DFT results

DFT-PBE run on Zr4AuP (P4/mcc), (101) surface, 8.3 Å film finished: electron work function = 2.99 eV
DFT-PBE run on La2ScFeO6 (P-6m2), (11-20) surface, 7.6 Å film (remark: not the ground state) finished: mean nearest-neighbour distance = 2.021 Å, film thickness t from the outermost nuclear positions = 5.816 Å, minimum distance between any two atoms = 1.804 Å
PBE+D3(BJ) run on monoclinic Bi₂Sb₂Se₃Te₃ (No. 6) finished: ΔHf = -0.23 eV atom⁻¹
DFT-PBEsol run on β-HgS (No. 216), (110) face, 4.2 Å film finished: calculated Eg = 1.22 eV; vs expt.: HgS (F-43m): optical gap 0.54 eV (film, absorption edge from transmission and reflection)
revPBE run on tetragonal ordered Zr₀.₅Hf₀.₅O₂ (No. 119), (100) face, 8.0 Å film finished: calculated Eg (direct) = 4.261 eV
PET-OMat-S (machine-learned potential) run on rhombohedral InGaNAs (No. 160), neutral Va_In, 28-atom cell, from the pure elements finished: defect formation energy = 3.41 eV
rSCAN run on triclinic Sb₃As₅O₁₂ (No. 1) (remark: doubtful: it includes the strain energy of another functional's geometry) finished: excess enthalpy over a mechanical mixture of P21/c As₂O₃ and P21/c Sb₂O₃ = 5.108 meV per atom
DFT-PBEsol run on tetragonal Na₃PSe₄ (No. 114), (001) face, 11.2 Å film finished: calculated Eg (direct) = 1.447 eV
PET-OMat-S (machine-learned potential) run on orthorhombic Hf₂Ti₂NbN₅ (hafnium titanium niobium nitride) (No. 44), neutral Va_Hf (site 1 of 2), 50-atom cell, from the pure elements finished: defect formation energy = 2.37 eV
optB88-vdW run on hexagonal TaMoTe₄ (tantalum molybdenum telluride) (No. 187), neutral Va_Te (next to 3 Ta), 24-atom cell, from the pure elements (remark: doubtful: it includes the strain energy of another functional's geometry) finished: defect formation energy = 2.28 eV
MACE-MPA-0 (machine-learned potential) run on monoclinic YSc₂In₂N₅ (yttrium scandium indium nitride) (No. 12), neutral In_Sc, 30-atom cell, from the pure elements finished: defect formation energy = 4.37 eV
HSE06@PBE run on hexagonal AgCl (silver chloride) (No. 186), (101̄0) face, 10.9 Å film finished: calculated Eg = 2.76 eV; vs expt.: bulk AgCl (Fm-3m): band gap 3.27 eV (indirect)